formula, space group, system, method, remark, result, measured
W2GaP, P4mm, -, PBEsol, -, V/N 14.4 A^3/atom, -
YTi3B8, "P6/mmm, #191", -, PET-OMAD-S (machine-learned potential), -, Debye temperature derived from elastic moduli 1031 K, -
KTaO3, Pm-3m, +0.75% biaxial strain in the (110) plane, DD-r2SCANH, -, calculated min. direct gap 4.574 eV, "unstrained KTaO3 (Pm-3m): smallest direct gap = 4.15 eV (295 K, spectroscopic ellipsometry)"
SrAgZnSi2, "I-4m2, #119", -, LDA, -, electronic density of states near the Fermi level (within about 0.2 eV) 0.240 states/eV per atom, -
CoZn2Al6, "P-62m, #189", -, SevenNet-0 (machine-learned potential), doubtful: it relaxed to a cell whose proportions differ from the given one's by over 8%, C44 0.30 GPa; VRH Poisson's ratio 0.478, -
MgGa2Se4, "P-42m, #111", -, PET-OMat-S (machine-learned potential), -, lowest Γ-point phonon frequency excluding acoustic modes (imaginary reported as negative) 78.46 cm^-1, -
chalcopyrite CdGeAs2, "I-42d, #122", +3% uniaxial strain parallel to [110], PBEsol, -, V/N 25.2 A^3/atom, -
Ca2HfNbSb4, "P2/m, #10", -, PBEsol, -, ΔE_f -0.58 eV/atom, -
TaNb5Mo4Rh2, "I4/mmm, #139", -, PET-MAD-S 1.6 (machine-learned potential), -, aggregate shear-wave velocity V_S 2.716 km s⁻¹; Debye temperature derived from elastic moduli 355.5 K, -
K2LuAlO4, "P2/m, #10", -, WC, -, calculated min. direct gap 3.099 eV, -
Na5CuSbAs, "R3m, #160", -, r2SCAN, -, m_e* 0.54 m0, -
Cs2PbClBr5, "I4mm, #107", -, r2SCAN, -, V/N 36.9 A^3/atom, -